Simulation summary

| formula | space group | experiment | theory | volume [Å³ per atom] |
|---|---|---|---|---|
| BaLaCuNiO₅ | P4/mmm, No. 123 | - | DFT-r2SCAN | 13.0 |
| CsCu₂As | Fd3̄m, No. 227 | - | HSEsol | 34.3 |
| CoBe₃ | P6₃/mmc, No. 194 | - | DFT-r2SCAN | 8.2 |
| Cs₃KCl₄ | P4/mmm, No. 123 | - | r2SCAN+rVV10 | 32.2 |
| Cr₄Ge₂O₉ | R32, No. 155 | - | r2SCAN+U | 11.6 |
| BaAgCuS₂ | I4̄m2, No. 119 | - | DFT-r2SCAN | 21.0 |
| PbO | P4/nmm, No. 129 | volume 19.84 Å³/atom (diffraction) | r2SCAN+U | 21.2 |
| Be₂FeF₇ | Cmmm, No. 65 | - | r2SCAN+U | 17.3 |
| rock-salt CaSe | Fm-3m | - | r2SCAN+rVV10 | 25.8 |
| MgPdO₃ | R3̄, No. 148 | - | DFT-r2SCAN | 10.5 |
| Ba2MgIrO6 | Fm-3m | - | DFT-r2SCAN | 13.2 |
| CuMn₂O₄H | C2/m, No. 12 | - | DFT-r2SCAN | 10.2 |
| Rb₄PdC₁₆Br₆ | Cm, No. 8 | - | r2SCAN+rVV10 | 19.4 |
| dolomite-type YbCr(BO₃)₂ | - | - | r2SCAN+U | 10.0 |
| V₂PtB₂ | Cmmm, No. 65 | - | DFT-r2SCAN | 10.4 |
| Li₃V₅O₈ | P2, No. 3 | - | r2SCAN+U | 9.2 |